Calculated properties

Crystal & Symmetry & Case & lab value & Functional & Result \\
\hline
Cu$_2$MgGeTeSe$_3$ & Cm, No. 8 & - & - & r²SCAN & total magnetic moment per atom 0.00 μ_B/atom \\
LaSnGe & Cmcm & - & - & r2SCAN, from the optical spectrum & plasma frequency of the conduction electrons 4.12 eV \\
brannerite-type ZnV$_2$O$_6$ & C2/m, No. 12 & - & - & r2SCAN+U & electronic dielectric constant 5.32; frequency of the lowest Γ-point optical mode 72 cm-1; highest zone-centre phonon wavenumber with the longitudinal-optical (LO) correction 985 cm-1; ω$_{min}$ of the polar optical modes 72 cm-1; static birefringence 2.165 \\
Sr$_3$CeS$_7$ & Imm2, No. 44 & - & - & r2SCAN+rVV10 & formation enthalpy -1.92 eV/atom \\
Th$_2$BI$_2$ & R$\bar{3}$m, No. 166 & - & - & r2SCAN+rVV10 & K$_0$ 36 GPa \\
Zr$_2$CO & C2/c, No. 15 & - & - & anisotropic Eliashberg theory in r2SCAN & anisotropic Eliashberg T$_c$ (r2SCAN) 2.9 K \\
(0001) rhombohedral Al$_4$C$_3$ surface & - & - & - & r²SCAN & valence band maximum below the vacuum level 4.13 eV \\
(121) LiAlSnSe$_4$ surface & I$\bar{4}$, No. 82 & - & - & r2SCAN+rVV10 & specific surface energy 0.65 J/m^2 \\
Ba3GeO4 & Pmn21 & (010) surface & - & r²SCAN & specific surface energy 0.45 J/m^2 \\
Hf6Co16Si7 & Fm-3m & (111) surface & - & r²SCAN & specific surface energy 2.55 J/m^2 \\
Sc4V2O9 & P-3c1 & - & - & r2SCAN+U with the gap of HSE06, with independent particles & extinction coefficient κ of the film at a wavelength of 248 nm 0.17; 248 nm refractive index (RI) of the film 2.39 \\
wurtzite HgSe & P63mc & - & HgSe (F-43m): shear modulus = 14.8 GPa (isotropic average of measured elastic constants) & r2SCAN+rVV10 & elastic shear modulus 12 GPa; elastic modulus 34 GPa \\
BaNiO2 & Cmcm, #63 & - & - & r2SCAN+U & formation enthalpy -2.01 eV/atom \\
ZnCo$_3$Fe$_8$O$_{16}$ & P$\bar{4}$m2, No. 115 & - & - & r2SCAN+U with independent particles and r2SCAN+U's gap & spread in the absorption edge across light polarizations 0.00 eV; electronic contribution to the relative permittivity at the independent-particle level 5.29; α(589 nm) 0.58 per μm; theoretical maximum solar cell efficiency for a film 50 nm thick 2.6 % \\
orthorhombic BaCl2 & Pnma & (001) surface & - & r2SCAN+rVV10 & specific surface energy 0.43 J/m^2 \\
FeTi$_3$S$_6$ & P$\bar{3}$1c, No. 163 & - & FeTi3S6 (phase not stated): saturation moment per atom = 0.21 μB (saturation moment, per intercalated metal atom) & r²SCAN & largest site-resolved magnetic moment 3.38 μ_B; magnetization 0.00 T; Fermi-level spin polarization magnitude 0.00 %; min(E$_{non}$-FM) − E$_{FM}$ -14 meV per magnetic atom \\